First-principles data

When La4In3 (R-3) is calculated with DFT (r2SCAN), the volume per atom is 31.4 Å³/atom. Measurements on Cs3Bi7Se12 (Cm) find a volume of 33.29 Å³/atom (293 K, diffraction). When Cs3Bi7Se12 (Cm) is calculated with r²SCAN+rVV10, the volume per atom is 33.0 Å³/atom. When PbBiCu4FeS6 (Pmc21) is measured, the volume is 19.46 Å³/atom (diffraction). We ran DFT (r2SCAN) on PbBiCu4FeS6 (Pmc2_1) and found that its volume per atom is 19.3 Å³/atom. We ran DFT (r2SCAN) on Fe7Zn (Fm-3m) and found that its volume per atom is 12.2 Å³/atom. We ran r²SCAN+rVV10 on C16H22Ce2O14P4 (P-1) and found that its volume per atom is 9.9 Å³/atom. When TaNiSe3 (P2_1/m) is calculated with r²SCAN+rVV10, the volume per atom is 21.5 Å³/atom. When Cr8N (P4_2/mnm) is calculated with DFT (r2SCAN), the volume per atom is 12.2 Å³/atom. When La4RuSi (C2/c) is calculated with DFT (r2SCAN), the volume per atom is 29.4 Å³/atom. When Ba4InSn (C2/c) is calculated with DFT (r2SCAN), the volume per atom is 49.7 Å³/atom. We ran DFT (r2SCAN) on Pb4Ti2Ta2O13 (Imm2) and found that its volume per atom is 13.6 Å³/atom. We ran DFT (r2SCAN) on PbAlOsO6 (P312) and found that its volume per atom is 12.8 Å³/atom. When Rb12PaO7 (R-3) is calculated with r²SCAN+rVV10, the volume per atom is 36.6 Å³/atom. We ran DFT (r2SCAN) on Pd4Zn8In (Pmm2) and found that its volume per atom is 15.2 Å³/atom. When C14H16N2O6Zn (P2_1/c) is calculated with r²SCAN+rVV10, the volume per atom is 8.9 Å³/atom. We ran DFT (r2SCAN) on Ba3Cu4Zn2 (C2/m) and found that its volume per atom is 25.4 Å³/atom. We ran DFT (r2SCAN) on BaNbNiAs2 (I-4m2) and found that its volume per atom is 22.3 Å³/atom.